Simulation summary

O₄SiTi (C2, #5), under biaxial strain of +1.5% in the (001) plane by rigid-ion Morse (force field) → volume 20.4 Å^3/atom
CN₄Zr₅ (C2/m, #12), under biaxial strain of +1.6% in the (100) plane by PBEsol → volume 12.2 Å^3/atom
thorium palladium silicide (ThPd₂Si₂) (I4/mmm, #139), under biaxial strain of +1.6% in the (001) plane by SevenNet-l3i5 (machine-learned potential) → volume 18.3 Å^3/atom
barium zirconium titanium oxide (Ba₂ZrTiO₆) (P4mm, #99), -2% [100] uniaxial strain by PET-MAD-S 1.6 (machine-learned potential) → volume 13.8 Å^3/atom
MnCo7 (Cmm2), +3% uniaxial strain along [100] by PBE → volume 11.1 Å^3/atom
AlSb (F-43m) by SCAN → volume 29.4 Å^3/atom [experiment: volume = 28.86 Å³/atom (diffraction)]
Bi₃GeSbTe₇ (P3m1, #156) by rVV10 → volume 34.3 Å^3/atom
Ta-Os-Fe-Ir compound Ta₄OsFe₂Ir (R3̄m, #166), -1.2% [0001] uniaxial strain by PET-OMat-S (machine-learned potential) → volume 15.6 Å^3/atom
hafnium zirconium nitride (HfZrN₂) (P3̄m1, #164) by r2SCAN → volume 12.3 Å^3/atom
rock-salt AlN by LDA → volume 8.1 Å^3/atom [experiment: AlN (P63mc): volume = 10.43 Å³/atom (diffraction)]
Cu₂SSe (P3m1, #156), under biaxial strain of -1.5% in the (0001) plane by BLYP → volume 19.7 Å^3/atom
hafnium titanium oxide (HfTi₃O₈) (C222, #21) by r2SCAN → volume 12.1 Å^3/atom
valentinite (O₃Sb₂), under biaxial strain of +3% in the (001) plane by PBEsol → volume 17.1 Å^3/atom [experiment: unstrained O3Sb2 (Pccn): volume = 16.50 Å³/atom (diffraction)]
hcp Mg, pressure: 1.5 GPa by r2SCAN → volume 21.7 Å^3/atom [experiment: Mg (P63/mmc) at ambient pressure: volume = 23.24 Å³/atom (diffraction)]
GeLi₄O₄ (Cmcm, #63) by MACE-MPA-0 (machine-learned potential) → volume 10.1 Å^3/atom [experiment: volume = 9.60 Å³/atom (diffraction)]
NiCu (Cmmm) by PBEsol → volume 10.9 Å^3/atom
CdKNbO₆W (F4̄3m, #216) by LDA → volume 12.0 Å^3/atom
SSn₃Te₂ (P3̄m1, #164) by SevenNet-0 (machine-learned potential) → volume 30.0 Å^3/atom
AlBIn₄P₆ (P3m1, #156) by PBEsol → volume 22.2 Å^3/atom
SiGe (Imm2) by PBEsol → volume 21.4 Å^3/atom
O₈SiSn₂W (R3m, #160) by PBEsol → volume 26.6 Å^3/atom
rubidium potassium copper oxide (RbKCu₂O₄) (Amm2, #38), under biaxial strain of +0.8% in the (001) plane by MACE-MPA-0+D3(BJ) (machine-learned potential) (remark: doubtful: it relaxed to a cell whose proportions differ from the given one's by over 8%) → volume 18.3 Å^3/atom
VWCAs (R3m) by PBE → volume 12.9 Å^3/atom
AsGa₂P (P3m1, #156) by r2SCAN → volume 21.5 Å^3/atom